Crystal; Symmetry; Case; Method; Remark; Result; measured
CaMn2P2; P-3m1; -; PBEsol; -; net magnetic moment μ 0.66 Bohr magnetons per atom; -
Lu2ZrRh; P4/mmm; same cell size and shape as Hf2ZrRh; HSE06; -; softest optical mode frequency at q = 0 (negative if unstable) 81.53 cm-1; -
Hf2VSe4Te2; P3m1; same cell size and shape as Hf2SnSe4Te2; HSE06; -; net magnetic moment μ 0.14 Bohr magnetons per atom; -
BeHg3Te4; P-43m; -; r2SCAN; -; formation enthalpy -0.24 eV/atom; -
YScCu2; P4/mmm; -; r2SCAN; -; "in-plane ρ0 × λ (⊥ c) 10.41 10⁻¹⁶ Ω m²; ρ0λ along c 14.44 10⁻¹⁶ Ω m²"; -
Pb3SnO6; R-3; uniaxial [11-20] strain of +1%; PBEsol; -; "energy relative to the unstrained structure 0.592 meV/atom; σ (uniaxial, tension positive) 1.329 GPa"; -
Sr4Zr3PbO12; Im-3m; -; HSE06; -; calculated E_gap 4.35 eV; -
MgCd3O4; P-43m; uniaxial [110] strain of -0.75%; HSE06; -; "calculated minimum vertical band gap 1.816 eV; energy relative to the unstrained structure 0.204 meV/atom; σ (uniaxial, tension positive) -0.580 GPa"; -
PdSeO3; P21/m; -1.6% biaxial strain in the (001) plane; rVV10; -; cell volume per atom 15.3 Å3/atom; unstrained PdSeO3 (P21/m): volume = 15.14 Å³/atom (193 K, diffraction)
BeCdSn2SbAs3; Cm; -; r2SCAN; -; "mean nearest-neighbor distance dNN(As) 2.274 Å; mean nearest-neighbor distance dNN(Sb) 2.450 Å"; -
LiLuSiCO6; R3; -; r2SCAN; -; CBM effective mass 0.92 m_0; -
ZrO2; P42/nmc; -; MACE-MPA-0+D3(BJ) (machine-learned potential); -; formation enthalpy -3.56 eV/atom; ZrO2 (phase not stated): formation enthalpy = -1086 kJ/mol (298 K, nonstoichiometric compound)
Y3TiB8; P6/mmm; -; MS-B86bl; doubtful: it includes the strain energy of another functional's geometry; formation enthalpy -0.64 eV/atom; -
Na3Sr3AsSb2; P-62m; -; LDA; -; formation enthalpy -0.97 eV/atom; -
CsBi2F7; Cmmm; -; DD-RSH-CAM; -; calculated minimum vertical band gap 7.218 eV; -
GaAsO4; I41/amd; -; r2SCAN; -; CBM effective mass 0.24 m_0; -
SnTaNbS4O2; Cm; -; r2SCAN; -; calculated E_gap 0.00 eV; -
Pt4Ta3Nb; I4/mmm; same cell size and shape as Pt4NbV3; r2SCAN; -; softest optical mode frequency at q = 0 (negative if unstable) 96.88 cm-1; -
Cs2NaAsBr5Cl; I4mm; -; MACE-MPA-0 (machine-learned potential); -; cell volume per atom 35.1 Å3/atom; -
TaAl2; Cmmm; -; r2SCAN; -; cell volume per atom 15.9 Å3/atom; -
D019 Fe3Sn; P63/mmc; +5.4% shear, axes [11-20] and [0001]; r2SCAN; -; "near-Fermi-level density of states (DOS, window half-width ≈ 0.2 eV) 0.527 states/eV per atom; spin polarisation near the Fermi level -31.18 %; max. atomic spin moment ms 2.796 μ_B; energy relative to the unstrained structure 5.854 meV/atom; shear component of the stress tensor 2.236 GPa"; unstrained Fe3Sn (P63/mmc): ordered moment = 2.27 μB (single crystal, for Fe, 2 K, SQUID saturation magnetisation per Fe)
CaC2N2Se2; C2/c; -; r²SCAN+SOC; -; cell volume per atom 18.9 Å3/atom; -
Nb2CSi; Pmm2; -; HSE06; -; calculated E_gap 0.00 eV; -
InGa4AlSb6; P3m1; uniaxial [11-20] strain of -4.5%; MACE-MPA-0 (machine-learned potential); without LO-TO splitting; maximum zone-center phonon frequency (no LO-TO splitting) 288 cm-1; -
TiAl7; Fm-3m; -; EAM (force field); -; bulk modulus 63 GPa; -
Rb4AgH5; R-3m; -; r²SCAN+D3(BJ)-ATM; -; cell volume per atom 21.4 Å3/atom; -
Sr2AsPS6; R3; -; mBEEF; -; CBM effective mass 1.01 m_0; -
NaGaGeO4; I-4; -; HSE06; -; "a 5.092 Å; lattice parameter c 7.852 Å; crystal density 3.741 g/cc; mean nearest-neighbour distance 1.852 Å"; -
RbAuC2; P4/mmm; uniaxial [001] strain of -4.5%; rMGGAC; -; calculated E_gap 1.97 eV; -
monoclinic BaBiO3; C2/m; -; MS-PBEl; doubtful: the gap is so narrow that the bands may be crossed or inverted; calculated minimum vertical band gap 1.107 eV; -
SiSO; I212121; -; r2SCAN; doubtful: the cell and its end members may not have kept one structure; excess enthalpy over a mechanical mixture of I-42d SiS2 and I-42d SiO2 97.96 meV/atom; -
Hf2Se3Te; P3m1; -; r²SCAN+D3(BJ); -; formation enthalpy -1.40 eV/atom; -